DFT results

1. FeMg2H6 (space group Fm-3m, No. 225): r2SCAN pressure coefficient of the band gap dE_g/dP 11.0 meV/GPa, calculated ∂Eg/∂(ln V) -0.94 eV, calculated slope of the minimum direct gap vs. ln(V/V0) -0.94 eV, modulus of hydrostatic compression 85.4 GPa [experiment: bulk modulus = 75.4 GPa (powder, high-pressure synchrotron X-ray diffraction)]
2. TlAuCs (space group P21/c, No. 14): r2SCAN Au 5d partial density of states at the Fermi level per eV per Au atom 0.051, Tl 6s partial density of states at the Fermi level per eV per Tl atom 0.041, Tl 6p partial density of states at the Fermi level per eV per Tl atom 1.09
3. Pa2Ir6B (space group Fm-3m): r2SCAN L* (CIELAB colour) 77, redness (a*) 0.00, CIELAB yellow-blue coordinate b* 2, C* value in CIELAB color space 2
4. NbOTe4Cl4 (space group P-1, No. 2): r2SCAN+rVV10 shifted to the HSE06 gap static refractive index n(0) 2.82, high-frequency dielectric constant 7.95, 589 nm refractive index 3.33, static electronic birefringence 0.428, optical birefringence at 589 nm 0.716, optical absorption edge at 1 μm⁻¹ (direct transitions only) 1.25 eV
5. W3TiRb2O12 (space group C2, No. 5): r2SCAN magnitude of the Ti quadrupole coupling constant 6.13 MHz, highest NQR transition frequency for Ti 1.28 MHz
6. AuMgBa2 (space group R3m, No. 160): r2SCAN+rVV10 C11 28.3 GPa, C12 22.3 GPa, C13 8.8 GPa, C33 17.6 GPa, C44 5.3 GPa, C14 1.7 GPa
7. CePa2Pu3P6 (space group C2/m): r2SCAN magnetisation μ0M 0.65 T, spin polarization at the Fermi level -16 %
8. In6PtSr2 (space group P-3m1, No. 164): r2SCAN Sr 4d partial density of states at the Fermi level per eV per Sr atom 0.46, Pt 5d partial density of states at the Fermi level per eV per Pt atom 0.36, In 5s partial density of states at the Fermi level per eV per In atom 0.078, In 5p partial density of states at the Fermi level per eV per In atom 0.38
9. Tl2CaHgF6 (space group P-1): r2SCAN energy separation between the two highest valence bands 0.06 eV
10. Ta2SeS3 (space group P-6m2, No. 187): r2SCAN+rVV10 Ta 5d orbital occupancy per atom 3.8, Se 4p orbital occupancy per atom 4.3, barycentre of the filled part of the Se 4p band referenced to the Fermi energy -3.09 eV, S 3p orbital occupancy per atom 4.4, barycentre of the filled part of the S 3p band referenced to the Fermi energy -3.38 eV
11. Rb3ErP2O8 (space group P-3m1, No. 164): r2SCAN (remark: 4f levels left out) pressure coefficient of the band gap dE_g/dP 122 meV/GPa, calculated ∂Eg/∂(ln V) -6.67 eV, calculated slope of the minimum direct gap vs. ln(V/V0) -6.73 eV, modulus of hydrostatic compression 54.8 GPa
12. TiZr2Hf (space group I-4m2, No. 119): r2SCAN mean Bader charge on hafnium atoms -0.63 e, mean Bader charge on zirconium atoms 0.14 e, mean Bader charge on titanium atoms 0.35 e
13. Y2CP (space group P1, No. 1): r2SCAN Y 4d orbital occupancy per atom 2.0, barycentre of the filled part of the Y 4d band referenced to the Fermi energy -3.16 eV, C 2p orbital occupancy per atom 3.2, barycentre of the filled part of the C 2p band referenced to the Fermi energy -4.19 eV, P 3p orbital occupancy per atom 3.9, barycentre of the filled part of the P 3p band referenced to the Fermi energy -3.16 eV
14. CuAgGeF6 (space group P-31c, No. 163): r2SCAN Ag 4d orbital occupancy per atom 10, barycentre of the filled part of the Ag 4d band referenced to the Fermi energy -3.12 eV, Cu 3d orbital occupancy per atom 9.8, barycentre of the filled part of the Cu 3d band referenced to the Fermi energy -0.33 eV, Ge 4s orbital occupancy per atom 0.5, barycentre of the filled part of the Ge 4s band referenced to the Fermi energy -11.63 eV
15. Cs2CaTa6Cl18 (space group R-3): r2SCAN main component Vzz of the EFG tensor at Cs 1.55 ×10²¹ V/m², Cs quadrupolar asymmetry parameter ηQ 0.00, magnitude of the Cs quadrupole coupling constant 0.129 MHz, highest NQR transition frequency for Cs 0.028 MHz, main component Vzz of the EFG tensor at Ca -0.36 ×10²¹ V/m², Ca quadrupolar asymmetry parameter ηQ 0.00
16. Na2GeTeO6 (space group P-31c, No. 163): r2SCAN average Bader volume per Na atom 8.2 Å³, average Bader volume per Ge atom 6.1 Å³, average Bader volume per Te atom 8.8 Å³, average Bader volume per O atom 14.7 Å³
17. PdEuSi (space group P213, No. 198): r2SCAN main component Vzz of the EFG tensor at Eu 0.12 ×10²¹ V/m², Eu quadrupolar asymmetry parameter ηQ 0.00, magnitude of the Eu quadrupole coupling constant 2.54 MHz, highest NQR transition frequency for Eu 0.763 MHz, main component Vzz of the EFG tensor at Pd 9.54 ×10²¹ V/m², Pd quadrupolar asymmetry parameter ηQ 0.00
18. CH6N8O5 (space group P21/m, No. 11): r2SCAN+rVV10 C44 2.6 GPa, C55 22.1 GPa, C66 3.6 GPa, C15 -5.3 GPa, C25 -0.2 GPa, C35 1.8 GPa
19. V3Nb2Cu15Se20 (space group P-42m, No. 111): r2SCAN shifted to the HSE06 gap static refractive index n(0) 2.79, high-frequency dielectric constant 7.79, 589 nm refractive index 3.37, static electronic birefringence 0.003, optical birefringence at 589 nm 0.025, optical absorption edge at 1 μm⁻¹ (direct transitions only) 2.24 eV
20. LaYCo4P4 (space group P4/mmm): r2SCAN net magnetic moment μ 0.32 μ_B/atom
21. Sc2Co2Ni15 (space group R-3m): r2SCAN plasma energy 3.33 eV, root-mean-square Fermi velocity 2.33 ×10⁵ m/s, ρ0 × λ 14.4 ×10⁻¹⁶ Ω m², min. plasma freq. 3.29 eV, largest intraband plasma frequency 3.41 eV, figure of merit ρλ along the optimal transport axis 13.5 ×10⁻¹⁶ Ω m²
22. AlSc4GeN2 (space group P-6m2, No. 187): r2SCAN absorption cross section per particle volume (C_abs/V) for a small sphere immersed in water, 400 to 700 nm 21 μm²/μm³, absorption cross section per particle volume (C_abs/V) for a small sphere immersed in water, 700 to 1350 nm 5.2 μm²/μm³
23. TiULaO6 (space group P-31c, No. 163): r2SCAN+U μ_U 0.90 μ_B
24. C6S4I4 (space group P-1, No. 2): r2SCAN+rVV10 formation energy per atom 0.46 eV per atom